1. HgCd<sub>4</sub>SeTe<sub>4</sub> (Imm2, No. 44): DFT-HSE06 theoretical minimum direct energy gap 1.002 eV
2. HgK<sub>2</sub>Te<sub>2</sub> (C2/m, No. 12), (010)-oriented surface, 10.6-Å-thick slab: HISS theoretical minimum direct energy gap 2.813 eV
3. Bi<sub>3</sub>PS<sub>3</sub> (P2<sub>1</sub>/m, No. 11), (010)-oriented surface, 8.1-Å-thick slab: DFT-HSE06 theoretical minimum direct energy gap 1.159 eV
4. ZrCs<sub>2</sub>Cl<sub>4</sub>Br<sub>2</sub> (C2/m, No. 12), (001)-oriented surface, 12.2-Å-thick slab: TM theoretical minimum direct energy gap 3.446 eV
5. orthorhombic TlO4Cl (Pnma): HSEsol+SOC theoretical minimum direct energy gap 6.030 eV
6. Al<sub>3</sub>Ga<sub>2</sub>N<sub>5</sub> (I4/mmm, No. 139), (110)-oriented surface, 8.2-Å-thick slab: DFT (LDA) theoretical minimum direct energy gap 1.858 eV [lab value: Al0.6Ga0.4N (alloy, wurtzite, P63mc): band gap = 4.72 eV (film, 295 K, optical transmission)]
7. AlCdSbS (R3m, No. 160), (11-20)-oriented surface, 6.4-Å-thick slab: DFT-r2SCAN theoretical minimum direct energy gap 1.433 eV
8. ScYLa<sub>2</sub>O<sub>6</sub> (P2<sub>1</sub>/c, No. 14), (010)-oriented surface, 5.9-Å-thick slab: DFT-r2SCAN theoretical minimum direct energy gap 3.676 eV
9. GeP (R-3m, No. 166), sheet, 3L: HSE06+D3(BJ) theoretical minimum direct energy gap 2.037 eV [lab value: bulk GeP (C2/m): band gap = 0.9 eV]
10. BiCaO<sub>2</sub>I (I4mm, No. 107), (100)-oriented surface, 6.0-Å-thick slab: DFT-HSE06 theoretical minimum direct energy gap 1.400 eV
11. SnPb<sub>4</sub>Se<sub>5</sub> (C2/m, No. 12): DFT-r2SCAN theoretical minimum direct energy gap 0.399 eV
12. La<sub>3</sub>NPSb (P2<sub>1</sub>/m, No. 11), (001)-oriented surface, 9.2-Å-thick slab: DFT-HSE06 theoretical minimum direct energy gap 0.441 eV
13. SrBaSi (Pnma, No. 62): DFT-HSE06 theoretical minimum direct energy gap 0.351 eV
14. Rb<sub>2</sub>TeO<sub>2</sub>F<sub>4</sub> (C2/m, No. 12), (110)-oriented surface, 5.2-Å-thick slab: DFT-HSE06 theoretical minimum direct energy gap 5.286 eV
15. AlGa<sub>2</sub>BAs<sub>4</sub> (Cm, No. 8), (010)-oriented surface, 3.8-Å-thick slab: DFT-HSE06 theoretical minimum direct energy gap 2.531 eV
16. HfCa<sub>2</sub>O<sub>4</sub> (Pbam, No. 55), (100)-oriented surface, 5.7-Å-thick slab: DFT-HSE06 theoretical minimum direct energy gap 2.997 eV